First-principles data

Formula & Symmetry & System & Functional & Remark & Theoretical electronic band gap [eV] & experimental value \\
\hline
Sb$_{2}$Se$_{3}$ & Pnma, no. 62 & - & PBE0@PBE & doubtful: the k-points may have missed a band edge, or a crossing of bands & 1.88 & band gap 1.2 eV (orthorhombic) \\
Bi$_{2}$AsSbSe$_{3}$Te$_{3}$ & - & two-dimensional (2D) nanosheet & HSE & - & 1.28 & - \\
CuAl5 & P2/m & (001) surface, 13.3 Å film & GGA-PBE & - & 0.00 & - \\
ordered GaTe$_{0.5}$Se$_{0.5}$ & P$\bar{6}$m2, no. 187 & - & PBE0 & - & 1.53 & GaTe0.5Se0.5 (alloy, monoclinic, C2/m): band gap 1.8 eV (nanostructure, photoluminescence) \\
Ca$_{2}$NF & R$\bar{3}$m, no. 166 & (11$\bar{2}$0) surface plane, 7.1 Å film & HSE06@PBE & - & 1.80 & - \\
ordered Mg$_{0.5}$Zn$_{0.5}$Te & Pmc2$_{1}$, no. 26 & - & GGA-PBE & - & 1.54 & - \\
Mo$_{4}$S$_{5}$TeSe$_{2}$ & Pm, no. 6 & - & DFT-LDA & - & 0.36 & - \\
KCaCO$_{3}$F & P$\bar{6}$m2, no. 187 & - & HSE06@PBE & - & 6.09 & - \\
SbPO$_{4}$ & P2$_{1}$/m, no. 11 & - & r2SCAN+D3(BJ) & - & 4.59 & - \\
TiAl$_{4}$ & - & (100)-oriented slab, about 11 Å thick ({210} on the underlying cubic axes) & AM05 & - & 0.00 & - \\
Al3As2Sb & Imm2 & (010) surface, 12.4 Å film & HSEsol & - & 1.11 & - \\
In$_{3}$P$_{2}$As & P3m1, no. 156 & (11$\bar{2}$0) surface plane, 4.2 Å film & HSE06@PBE & - & 2.30 & - \\
HfSiO$_{4}$ & Cmmm, no. 65 & - & HSE06@PBE & - & 3.77 & HfSiO4 (amorphous): band gap 6.0 eV \\
ZrO2 & - & (001) film, about 14 Å thick, with Se for the outermost O & vdW-DF-cx & - & 1.57 & - \\
zinc-blende ZnS & F$\bar{4}$3m, no. 216 & (110) surface plane, 11.4 Å film & PBE0@PBE & - & 4.32 & bulk ZnS (zincblende, F-43m): band gap 3.66 eV (300 K) \\
Pb2SSe & R-3m & (11-20) surface, 8.6 Å film & HSE & - & 1.89 & bulk PbS0.5Se0.5 (alloy, Fm-3m): band gap 0.33 eV (300 K) \\
SiC & R-3m & - & r²SCAN & - & 0.68 & SiC (hexagonal, P63mc): band gap 3.26 eV \\
ScGa$_{2}$AlN$_{4}$ & P3m1, no. 156 & - & optB86b-vdW & - & 2.60 & - \\
face-centered cubic Au & - & (111) surface plane, 14.2 Å film & r2SCAN+D3(BJ) & - & 0.00 & bulk Au (Fm-3m): band gap 0 eV (a metal, no gap) \\
ordered Sn$_{0.5}$Si$_{0.5}$O$_{2}$ & Cmmm, no. 65 & (010) surface plane, 6.4 Å film & HSE06@PBE & - & 3.35 & - \\
HfTi2N3 & I4/mmm & (110) surface, 8.7 Å film & r2SCAN+rVV10 & - & 0.00 & - \\
TiS & P63/mmc & - & GGA-PBE & - & 0.00 & - \\
Hf$_{2}$TiSnS$_{8}$ & - & two-dimensional (2D) nanosheet & HSEsol & - & 1.40 & - \\
Ta$_{2}$O$_{5}$ & Cmmm, no. 65 & (010) surface plane, 6.5 Å film & GGA-PBE & - & 1.78 & bulk Ta2O5 (phase not stated): band gap 4.2 eV (300 K) \\